{"compound": "tetragonal lithium calcium zirconium arsenide (Li2CaZrAs4)", "space_group": "P4mm", "system": "+0.75% biaxial strain parallel to (110)", "method": "MACE-MPA-0 (machine-learned potential)", "V/N [Å³ per atom]": 19.4}
{"compound": "triclinic C4H8N2O2Se", "space_group": "P-1", "system": "at p = 3 GPa", "method": "HSE06+D3", "V/N [Å³ per atom]": 8.5}
{"compound": "SrBiFeNbO6", "space_group": "R3", "system": "-0.75% biaxial strain in the (0001) plane", "method": "PBEsol", "max. atomic spin moment m_s [μ_B]": 3.480, "strain energy [meV per atom]": 0.997, "average in-plane normal stress (+ tensile, − compressive) [GPa]": -1.713}
{"compound": "InOBr", "space_group": "Pmmn", "method": "LDA", "computed energy gap [eV]": 1.92}
{"compound": "monoclinic scandium gallium tin oxide (Sc2Ga2SnO8)", "space_group": "C2/m", "method": "GW (G0W0 from r2SCAN)", "computed E_g (direct) [eV]": 5.350}
{"compound": "rhombohedral Ni2CuAl4 intermetallic", "space_group": "R-3m", "method": "MACE-MPA-0 (machine-learned potential)", "Voigt–Reuss–Hill shear modulus [GPa]": 66.98, "Young's modulus (Voigt–Reuss–Hill average) [GPa]": 172.2, "c11 [GPa]": 239.4, "c12 [GPa]": 97.81, "c13 [GPa]": 72.16, "c33 [GPa]": 244.5}
{"compound": "tetragonal Sc4MgZnGa2 intermetallic", "space_group": "P4/mmm", "method": "r2SCAN", "lattice constant a [angstrom]": 4.762, "unit-cell parameter c [angstrom]": 6.841, "crystal density [g cm⁻³]": 4.377, "average nearest-neighbour interatomic distance [angstrom]": 2.910}
{"compound": "trigonal Ga3NP2", "space_group": "P3m1", "method": "r2SCAN", "Voigt–Reuss–Hill shear modulus [GPa]": 58.43, "Young's modulus (Voigt–Reuss–Hill average) [GPa]": 147.5, "c11 [GPa]": 180.5, "c12 [GPa]": 67.57, "c13 [GPa]": 51.41, "c33 [GPa]": 232.7}
{"compound": "LiNi3C", "space_group": "Pm-3m", "method": "MS-PBEl", "net magnetic moment μ [μB per atom]": 0.17}
{"compound": "trigonal Sb2Te3", "space_group": "P-3m1", "system": "+1% uniaxial deformation along [1-100]", "experiment": "unstrained Sb2Te3 (R-3m): band gap = 0.3 eV (300 K)", "method": "SCAN+rVV10", "computed energy gap [eV]": 0.20}
{"compound": "VNbWRu3", "space_group": "P4mm", "system": "-0.8% biaxial strain in the (001) plane", "method": "OFR2", "DOS within ~0.2 eV of E_F [states/eV per atom]": 0.928}
{"compound": "cubic WIrNi4 intermetallic", "space_group": "F-43m", "system": "-0.5% biaxial strain parallel to (001)", "method": "MACE-MPA-0 (machine-learned potential)", "strain energy [meV per atom]": 1.004, "average in-plane normal stress (+ tensile, − compressive) [GPa]": -2.699}
{"compound": "orthorhombic AuZn5 intermetallic", "space_group": "Amm2", "method": "PET-MAD-S 1.6 (machine-learned potential)", "V/N [Å³ per atom]": 14.8}
{"compound": "triclinic Li2HgGeS3Se", "space_group": "P1", "system": "P1 chemical order, 50% hetero-pairs", "method": "revM06", "computed energy gap [eV]": 3.98}
{"compound": "triclinic C6H8B2Se4", "space_group": "P-1", "method": "r2SCAN+D3(BJ)", "remark": "doubtful", "harmonic mean of the directional hole effective masses [mₑ]": 2.557}
{"compound": "SnSe", "space_group": "I4/m", "system": "+0.8% biaxial strain in the (001) plane", "experiment": "unstrained SnSe (Fm-3m): volume = 27.27 Å³/atom (diffraction)", "method": "PET-OMat-S (machine-learned potential)", "V/N [Å³ per atom]": 36.3}
{"compound": "La2Zr2O7 pyrochlore", "method": "HISS", "remark": "doubtful", "harmonic mean of the directional hole effective masses [mₑ]": 1.319}
{"compound": "Al2TiN3", "space_group": "Cmmm", "method": "r2SCAN-L", "DOS within ~0.4 eV of E_F [states/eV per atom]": 0.198}
{"compound": "cubic zinc manganese oxide (Zn6MnO8)", "space_group": "Fm-3m", "method": "HSE06", "max. atomic spin moment m_s [μ_B]": 3.016}
{"compound": "Li2BaCrO4", "space_group": "I-42m", "method": "AM05+U", "net magnetic moment μ [μB per atom]": 0.25}
{"compound": "MgPbP2", "space_group": "I-42d", "system": "+1.6% uniaxial strain along [001]", "method": "GLLB-SC", "CBM effective mass [mₑ]": 0.12}
{"compound": "LaN2", "space_group": "Fm-3m", "method": "HSE06", "remark": "doubtful: the cell is unstable against strain in DFT", "c11 [GPa]": -193.7, "c12 [GPa]": 254.3, "c44 [GPa]": 43.11}
{"compound": "monoclinic scandium chromium nitride (Sc3CrN4)", "space_group": "P2/c", "method": "PBEsol", "remark": "not the ground state", "DOS within ~0.4 eV of E_F [states/eV per atom]": 0.234, "near-E_F spin polarization [%]": 58.22, "max. atomic spin moment m_s [μ_B]": 2.396}
{"compound": "C3H5AuFN", "space_group": "P21/m", "method": "HSE06+D3", "computed energy gap [eV]": 4.94}
{"compound": "Ni3AgCu2", "space_group": "P3m1", "method": "mBEEF", "net magnetic moment μ [μB per atom]": 0.34}
{"compound": "Pt3Au3NiSn", "space_group": "Amm2", "method": "r2SCAN", "remark": "doubtful", "DOS within ~0.2 eV of E_F [states/eV per atom]": 0.615, "near-E_F spin polarization [%]": -68.86}
{"compound": "trigonal In2Al4P5Sb", "space_group": "P3m1", "method": "HSE06", "V/N [Å³ per atom]": 23.5}
{"compound": "orthorhombic SbVO4", "space_group": "Cmc2_1", "method": "r2SCAN", "V/N [Å³ per atom]": 12.9}
{"compound": "hexagonal RuAl3 intermetallic", "space_group": "P6_3/mmc", "system": "+2% biaxial strain parallel to (11-20)", "method": "r2SCAN", "lattice constant a [angstrom]": 4.256, "unit-cell parameter c [angstrom]": 8.107, "crystal density [g cm⁻³]": 4.833, "average nearest-neighbour interatomic distance [angstrom]": 2.549, "shortest Ru–neighbor distance in the first coordination shell [angstrom]": 2.430, "longest Ru–neighbour distance in the first coordination sphere [angstrom]": 2.862}
{"compound": "orthorhombic Ta3W3Mo2 intermetallic", "space_group": "Immm", "system": "+2.4% uniaxial deformation along [001]", "method": "r2SCAN", "longest Ta–neighbour distance in the first coordination sphere [angstrom]": 2.866, "average lateral strain [%]": -0.733}
{"compound": "monoclinic ordered Zr0.25Ti0.75O2", "space_group": "Pm", "system": "-1.2% uniaxial deformation along [010]", "method": "rigid-ion Morse (force field)", "V/N [Å³ per atom]": 11.9}
{"compound": "triclinic magnesium zinc mercury sulfide (MgZn3Hg2S6)", "space_group": "P1", "method": "r2SCAN+SOC", "harmonic mean of the directional hole effective masses [mₑ]": 0.439}